Simulation summary

SrIr2O6 in P-31m (+5.4% shear strain between [11-20] and [1-100]) was studied in r²SCAN (remark: doubtful; without LO-TO splitting), where its maximum zone-center phonon frequency (no LO-TO splitting) equals 675 cm^-1.

Within HSE06, FrYSe₂ in R3̄m (+0.8% uniaxial strain along [11-20]) (remark: without LO-TO splitting) is found to have a maximum zone-center phonon frequency (no LO-TO splitting) of 202 cm^-1.

Within PBEsol, RbSnP in R3m (remark: without LO-TO splitting) is found to have a maximum zone-center phonon frequency (no LO-TO splitting) of 295 cm^-1.

ordered AlP₀.₂₅As₀.₇₅ in Pm was studied in GFN1-xTB (tight binding) (remark: without LO-TO splitting), where its maximum zone-center phonon frequency (no LO-TO splitting) equals 398 cm^-1.

Within PBEsol, MoVC2 in P63/mmc (remark: without LO-TO splitting) is found to have a maximum zone-center phonon frequency (no LO-TO splitting) of 720 cm^-1.

BaAgAu₂Zn in I4̄m2 was studied in MACE-MPA-0 (machine-learned potential) (remark: without LO-TO splitting), where its maximum zone-center phonon frequency (no LO-TO splitting) equals 117 cm^-1.

Within PBEsol, LaTlS₂ in R3̄m (remark: without LO-TO splitting) is found to have a maximum zone-center phonon frequency (no LO-TO splitting) of 238 cm^-1.

Hf₂CuSn in P4/mmm was studied in PBEsol (remark: without LO-TO splitting), where its maximum zone-center phonon frequency (no LO-TO splitting) equals 199 cm^-1.

Mg3N2 in P63/mmc (+2% biaxial strain in the (0001) plane) was studied in PBEsol (remark: without LO-TO splitting), where its maximum zone-center phonon frequency (no LO-TO splitting) equals 689 cm^-1.

LaAg₂Al₂ in I4/mmm (+3% uniaxial strain along [110]) was studied in rev-vdW-DF2 (remark: without LO-TO splitting), where its maximum zone-center phonon frequency (no LO-TO splitting) equals 346 cm^-1.

Within PBEsol, CdAgBi in P6₃mc (remark: without LO-TO splitting) is found to have a maximum zone-center phonon frequency (no LO-TO splitting) of 127 cm^-1.

Within r²SCAN, lanthanum niobate in I4₁/a (+1.6% biaxial strain in the (001) plane) (remark: without LO-TO splitting) is found to have a maximum zone-center phonon frequency (no LO-TO splitting) of 798 cm^-1. Experimentally, unstrained LaNbO4 (monoclinic fergusonite, C2/c) has a highest zone-centre phonon of 803.4 cm⁻¹ (powder, 300 K, Raman spectroscopy).